Simulation summary

| Crystal | Space group | Case | experiment | Method | Remark | Result |
|---|---|---|---|---|---|---|
| HoPt7Si2 | I4/mmm | - | - | DFT-r2SCAN | - | volume per atom 16.1 Å3/atom |
| SrLa4Zn5 | P4/mmm | - | - | r2SCAN+rVV10, harmonic | - | min. cell-doubling phonon freq. (r2SCAN, imaginary as negative) -15 cm⁻¹; r2SCAN maximum zone-center phonon frequency without the nonanalytic correction 131 cm⁻¹; lowest zone-center optical phonon frequency from r2SCAN (imaginary modes shown as negative) 37 cm⁻¹; highest r2SCAN phonon frequency 133 cm⁻¹; frequency of the most unstable phonon mode from r2SCAN (negative, or 0 if all modes are stable) -15 cm⁻¹ |
| Sc2Zr5O13 | R3 | - | - | DFT-r2SCAN | - | r2SCAN electronic dielectric constant 4.87 |
| Pb3Sb8 | R-3m | - | - | r2SCAN+rVV10 | - | lowest zone-center optical phonon frequency 25 cm⁻¹; frequency of the highest optical mode at q = 0 neglecting LO–TO splitting 160 cm⁻¹ |
| Y2MgTe4 | Fd-3m | (100) surface | - | DFT-r2SCAN | may be polar | specific surface energy 0.52 J/m² |
| stannite Cu2CdSiTe4 | I-42m | - | - | strained cells' stresses (r2SCAN+rVV10) | - | longitudinal modulus M passed to AMSET 88 GPa |
| Sr2SiS4 | P21/m | - | optical gap = 4.35 eV (roughly, the onset of absorption, at an unstated temperature, by diffuse reflectance, on a powder) | r2SCANh | - | calculated VBM–CBM gap 4.02 eV |
| Cd3Te2S | Cc | - | - | DFT-HSE06 | - | net magnetization 0.00 μ_B/atom |
| Cu4Se5S(021) slab | Pmmn | - | - | DFT-r2SCAN | - | electron work function 5.28 eV |
| LaAgF4 | P-6 | - | - | G0W0 from r2SCAN (with r2SCAN's spin-orbit coupling added) | - | calculated minimum direct band gap (G0W0+SOC) 6.15 eV; calculated energy difference between the lowest direct and fundamental quasiparticle gaps (G₀W₀ including spin–orbit coupling) 0.05 eV |
| ZnAlAsSe | R3m | - | - | r2SCAN+rVV10 | - | maximum directional lattice thermal conductivity at 300 K from the Boltzmann transport equation with r2SCAN 20.52 W m⁻¹ K⁻¹ |
| Sr3GaN3 | P6_3/m | - | density = 4.616 g/cm³ (hexagonal, 235 K, calculated from X-ray cell) | DFT-HSE06 | - | calculated direct band gap 1.55 eV; theoretical density 4.65 g/cc; energy relative to the most stable decomposition products -21 meV per atom |
| Y3Ir2In3 | P-62m | - | - | r2SCAN, from the optical spectrum | - | Drude plasma frequency 3.88 eV |
| LiSrSbS3 | P21/c | - | - | DFT-r2SCAN | - | maximum directional lattice thermal conductivity at 300 K from the Boltzmann transport equation with r2SCAN 1.59 W m⁻¹ K⁻¹ |
| rock-salt PbTe | - | - | volume = 33.60 Å³/atom (diffraction) | r2SCAN+rVV10 | - | volume per atom 34.2 Å3/atom |
| MgZnSi2P4 | I-4 | - | - | r2SCAN, under hydrostatic pressure | - | bulk modulus B under hydrostatic conditions 86 GPa |